{"compound": "AsB3O6", "space_group": "C2", "method": "SevenNet-l3i5 (machine-learned potential)", "cell volume per atom [Å^3/atom]": 11}
{"compound": "Ag3Br2Cl2Cu", "space_group": "R-3m", "method": "GFN1-xTB (tight binding)", "cell volume per atom [Å^3/atom]": 22}
{"compound": "Ag2O2Pd", "space_group": "Immm", "expt.": "volume 13.56 Å³/atom (diffraction)", "method": "GGA-PBE", "cell volume per atom [Å^3/atom]": 14}
{"compound": "MgO4Zn3", "space_group": "R3m", "method": "GGA-PBEsol", "cell volume per atom [Å^3/atom]": 12}